formula  symmetry  case  method  remark  result  measured
rock-salt LaSe  Fm-3m  -  rev-vdW-DF2  -  volume 28.4 Å³/atom  volume 27.65 Å³/atom (diffraction)
orthorhombic N2SiZn  -  -  TPSS  -  mean electron mass 0.34 m_e  -
ordered Sn0.125Si0.875C  P3m1, trigonal  ε_[11-20] = -1.5%, uniaxial  PBE  -  lattice constant a 3.153 Å; lattice constant c 20.76 Å; density 3.858 g/cm³; mean distance to the nearest neighbour 1.902 Å; shortest distance from Sn to its first shell of neighbours 2.050 Å; longest distance from Sn to its first shell of neighbours 2.211 Å  -
SnMgGe2N4  Cm  +2.4% biaxial strain in the (001) plane  PBE  doubtful: the k-points may have missed a band edge, or a crossing of bands  mean electron mass 0.63 m_e  -
InN6Sc2Y3  Cm, monoclinic  ε_biax = -1% in the (001) plane  PBEsol  -  lattice constant a 14.31 Å; lattice constant b 3.304 Å; lattice constant c 6.694 Å; density 5.992 g/cm³; mean distance to the nearest neighbour 2.266 Å; shortest distance from In to its first shell of neighbours 2.267 Å  -
ordered SrZr0.5Hf0.5O3  P4/mmm, tetragonal  P = 8 GPa  PBEsol  -  mean electron mass 0.46 m_e  -
SrHfN2  P4/nmm  at 20 GPa  PBEsol  doubtful  mean electron mass 0.25 m_e  -
NiP2Se6Sn  C2, monoclinic  -  vdW-DF-C09  -  volume 23.8 Å³/atom  -